Ti3Ru2Ga (P4/mmm) by MACE-MPA-0 (machine-learned potential) -> V/N 15.0 Å³/atom
ThSi2-type YSi2 (I41/amd) by HSE06 -> V/N 19.1 Å³/atom; vs measured: YSi2 (P6/mmm): volume 17.71 Å³/atom (diffraction)
Sr2LaCu (P4mm) by PET-OMat-S (machine-learned potential) -> V/N 37.0 Å³/atom
Ti3N4 (Pnma) by PET-OMat-S (machine-learned potential) -> V/N 10.2 Å³/atom
SnGe2 (P-3m1), +0.5% biaxial strain in the (0001) plane by HSE06 -> V/N 27.1 Å³/atom
CoCu2 (P-62m) by r²SCAN+rVV10 -> V/N 11.2 Å³/atom
ordered In0.2Al0.8Sb (R3m) by MS0 -> V/N 30.7 Å³/atom
Cu2Ga2Se3S (C2) by r²SCAN+rVV10 -> V/N 20.7 Å³/atom
Zr2ReRh (P4/mmm) by AM05 -> V/N 17.2 Å³/atom
HgNi (Pm-3m), (001) in-plane biaxial strain of -0.75% by HSE06 -> V/N 15.1 Å³/atom; vs measured: unstrained HgNi (P4/mmm): volume 13.98 Å³/atom (diffraction)
Mg6GaSn (P4/mmm) by r²SCAN -> V/N 21.1 Å³/atom
SrTaNO2 (I4cm) by PBEsol+U -> V/N 13.0 Å³/atom
AlP (P42/mnm), +1.5% biaxial strain in the (100) plane by GFN1-xTB (tight binding) -> V/N 22.9 Å³/atom
BiTeF (P63mc) by GGA-PBEsol -> V/N 26.7 Å³/atom
Li2Te (P4/nmm) by SG4 -> V/N 20.5 Å³/atom; vs measured: Li2Te (Fm-3m): volume 22.93 Å³/atom (diffraction)
HgGaTeI (P3m1) by PET-MAD-S 1.6+D3(BJ) (machine-learned potential) -> V/N 33.0 Å³/atom
half-Heusler TiCoSb (F-43m), -3% uniaxial strain along [110] by GGA-PBEsol -> V/N 16.2 Å³/atom
In3Al4P4Bi3 (R3m) by LDA -> V/N 25.7 Å³/atom
HfMgAl2 (P4/mmm) by GGA-PBEsol -> V/N 17.8 Å³/atom
W3NbSi2C6 (P3m1) by GGA-PBEsol -> V/N 12.0 Å³/atom
HgGa2PbBr4 (C2/m) by r²SCAN+SOC -> V/N 30.9 Å³/atom
Pd4Ni (I4/mmm) by MEAM (force field) -> V/N 14.1 Å³/atom
Co3IrSb4Te4 (R3) by SevenNet-0 (machine-learned potential) -> V/N 21.3 Å³/atom
K2AuH (R-3m) by PET-MAD-S 1.6 (machine-learned potential) -> V/N 29.1 Å³/atom
Ag3CuIn2 (Pm) by HISS -> V/N 18.2 Å³/atom
TiTa2Si2C5 (P3m1) by LDA -> V/N 12.0 Å³/atom
GaAl3N3As (Pm) by LDA -> V/N 12.8 Å³/atom
LiRuIn2 (Fm-3m) by GAM -> V/N 17.7 Å³/atom; vs measured: volume 16.69 Å³/atom (diffraction)
LiTaIrAl (F-43m) by PBEsol+D3(BJ)-ATM -> V/N 13.9 Å³/atom
Cu5SnSi (P4/mmm) by HISS -> V/N 14.1 Å³/atom
ordered HgSn0.5Ge0.5P2 (I-4) by MACE-MPA-0 (machine-learned potential) -> V/N 24.4 Å³/atom
Zr2Ti3Ir (R-3m) by GGA-PBEsol -> V/N 17.8 Å³/atom